First-principles data

| Compound | Space group | Method | Remark | Result | lab value |
|---|---|---|---|---|---|
| alpha-CoI2 | P-3m1 | r²SCANh | - | calculated band gap E_g 2.3 eV | - |
| LiNb3O8 | P21/c | HSEsol | - | total (electronic + ionic) dielectric constant 33 | static permittivity 34 (ceramic, at microwave frequency) |
| Pd2HfGa | Fm-3m | PBE+D3 | - | formation energy -0.7 eV/atom | - |
| Rh-Ti-Sn compound Rh2TiSn | I4/mmm | PBE0 | - | lattice parameter a 4.106 Å; lattice parameter c 7.271 Å | - |
| nickel orthoborate (Ni3(BO3)2) | Pnnm | DFT (PBEsol) | - | formation energy -1.4 eV/atom | - |
| terbium phosphate (TbPO4) | I41/amd | DFT (PBE) | - | isotropic shear modulus 58.8 GPa; polycrystalline Young's modulus E 154 GPa; Poisson's ratio (polycrystalline average) 0.309; elastic modulus C11 243 GPa; elastic modulus C12 26.6 GPa; elastic modulus C13 91.9 GPa | - |
| alpha-molybdenum trioxide | Pnma | r²SCAN0 | the highest polar mode's | TO phonon wavenumber at the Brillouin zone centre 1122 cm-1 | - |
| phenakite-type FLiBe | - | r²SCAN0 | - | lattice parameter a 13.175 Å; lattice parameter c 8.801 Å | a = 13.29, c = 8.91 Å (diffraction) |